Calculated properties

intermetallic Fe2CoNi2Ir7 (Cmm2, no. 35), 2/2 superlattice by MACE-MPA-0 (machine-learned potential) -> bulk modulus 287 GPa
scandium selenide ScSe2 (P4/nmm, no. 129) by MS0 (remark: doubtful: it includes the strain energy of another functional's geometry) -> formation energy -1.37 eV/atom
intermetallic Zr2Fe3W (R-3m, no. 166) by GGA-PBEsol -> volume 14.6 Å³/atom
intermetallic Co2FeAl (Fm-3m, no. 225) by LDA -> density of states within about 0.4 eV of the Fermi level 0.633 states/eV per atom, spin polarisation near the Fermi level -31.08 %, largest spin moment on one atom 2.628 μB, magnetocrystalline anisotropy (positive for an easy axis) 0.000 meV/atom, magnetocrystalline anisotropy per volume (positive for an easy axis) 0.000 MJ/m³, orbital moment of the most magnetic element 0.052 μB [lab value: CoFe0.5Al0.5 (Pm-3m): ordered moment 2.68 μB (film, 10 nm, for Fe, 300 K, XMCD sum rules)]
dichromium carbide (I4/mcm, no. 140) by HSE12 -> volume 8.6 Å³/atom
silver boride Ag2B (P63/mmc, no. 194) by PET-OMat-S (machine-learned potential) -> bulk modulus 98 GPa
SiGeS4 (P-3m1), 1 + 1 superlattice by r²SCAN+D3(BJ) -> formation energy -0.54 eV/atom
hafnium zirconium titanium nitride Hf2ZrTiN2 (P2/m, no. 10), 2/2 superlattice by HSE -> density of states within about 0.4 eV of the Fermi level 0.543 states/eV per atom
Zn2Ni2SrBaGe4 (C222, no. 21) by GGA-PBEsol -> density of states within about 0.4 eV of the Fermi level 0.499 states/eV per atom
calcium zinc cadmium phosphide Ca2ZnCdP2 (Cm, no. 8), 1/1 superlattice by GGA-PBEsol -> computed band gap 0.91 eV
Cs2BiSbTe4 (Pm), 2 + 2 superlattice by GGA-PBEsol -> formation energy -0.56 eV/atom
intermetallic PdAl (Pnma, no. 62) by GGA-PBEsol (remark: doubtful: it relaxed to a cell whose proportions differ from the given one's by over 8%) -> formation energy -0.81 eV/atom [lab value: PdAl (phase not stated): formation enthalpy -180 kJ/mol]
intermetallic NbRu2Al (P4/mmm, no. 123) by PET-OMat-S (machine-learned potential) -> shear modulus (Hill average) 109.0 GPa, Young's modulus (Hill average) 280.7 GPa, elastic constant C11 350.4 GPa, elastic constant C12 159.4 GPa, elastic constant C13 153.9 GPa, elastic constant C33 352.4 GPa
Ti2Ni2SiGe (P21/m), 2 + 2 superlattice by v2-sregTM -> computed band gap 0.00 eV
Pb2Cs2AsP (R3m, no. 160), 1/1 superlattice by r²SCAN -> volume 37.1 Å³/atom
SnAsSe3, two-dimensional (2D) nanosheet, 2L, θ = 180°, Se atop Se by BEEF-vdW -> computed band gap 0.00 eV